AM05 predicts that CaNiGeH in P4/nmm (+1% biaxial strain in the (100) plane) has a calculated electronic band gap of 0.00 eV.
HSE06@PBE gives BaAlSiH in P3m1 a calculated electronic band gap of 1.12 eV.
In the lab, unstrained SiC (6H, P63mc) shows a band gap of 2.86 eV (300 K). LDA gives 27R-carborundum (+2% uniaxial strain along [1-100], other dimensions held) a calculated electronic band gap of 1.93 eV.
SCAN gives CoAl3 in Pm-3m (-2.4% uniaxial strain along [111]) a calculated electronic band gap of 0.00 eV.
GGA-PBEsol gives TaNb3O8 in C2/m (at 10 GPa) a calculated electronic band gap of 0.00 eV.
Experimentally, unstrained CaTiO3 (perovskite, Pnma) has a band gap of 3.5 eV (approximate). GGA-PBE predicts that tetragonal CaTiO3 in I4/mcm (+0.75% uniaxial strain along [100]) has a calculated electronic band gap of 2.29 eV.
GGA-PBE gives InNbO4 (indium orthoniobate) in P2_1/c a calculated electronic band gap of 2.35 eV.
In the lab, unstrained ZrSiO4 (body-centred tetragonal, I41/amd) shows a band gap of 6.5 eV (approximate experimental value). GGA-PBEsol gives ZrSiO4 (zirconium(IV) silicate) in P6_3mc (+1% biaxial strain in the (0001) plane) a calculated electronic band gap of 5.36 eV.
As measured, unstrained CdP2 (P43212) has a band gap of 2.02 eV (single crystal, 293 K). GGA-PBEsol predicts that CdP2 (cadmium diphosphide) in I4_122 (+3% shear strain between [110] and [001]) has a calculated electronic band gap of 0.68 eV.
HSE06 predicts that InOH in Fddd has a calculated electronic band gap of 3.13 eV.
GGA-PBE gives TaNb5C6 in P-6 a calculated electronic band gap of 0.00 eV.
LDA predicts that Al7As3Sb4 in Cm has a calculated electronic band gap of 0.88 eV.
GGA-PBEsol gives Ca3Zr3Sn2C2 in P-4m2 (on the lattice of Sr3Zr3Sn2C2) a calculated electronic band gap of 0.00 eV.
LDA gives Zr2Ti2Si3Ge in Pm (+1.2% biaxial strain in the (100) plane) a calculated electronic band gap of 0.00 eV.
HSE03 predicts that SnSi5C6 in P3m1 (-3.6% biaxial strain in the (10-10) plane, other dimensions held) has a calculated electronic band gap of 0.87 eV.
LAK predicts that TaSi4C5 in R3m has a calculated electronic band gap of 0.00 eV.
GGA-PBE predicts that Sc2InN3 in C2/m has a calculated electronic band gap of 0.83 eV.
HSE06 gives Zn5S3Se2 in R3m a calculated electronic band gap of 2.74 eV.
Experiment gives NaF (NaCl structure, Fm-3m) at ambient pressure a band gap of 11.6 eV. HSEsol gives rock-salt NaF in Fm-3m (at 8 GPa) a calculated electronic band gap of 9.28 eV.
WC predicts that In5AlP6 in Pm has a calculated electronic band gap of 0.64 eV.
HSE06@PBE gives pyrite-type CdSe2 in Pa-3 (+1% biaxial strain in the (001) plane) a calculated electronic band gap of 1.46 eV.
GGA-PBEsol predicts that Cr2MoCN2 in Amm2 has a calculated electronic band gap of 0.00 eV.
WC gives Pt2GeSi in P21/m a calculated electronic band gap of 0.00 eV.
PBE+D3(BJ) predicts that Ge3N4 (trigermanium tetranitride) in P31c has a calculated electronic band gap of 2.28 eV.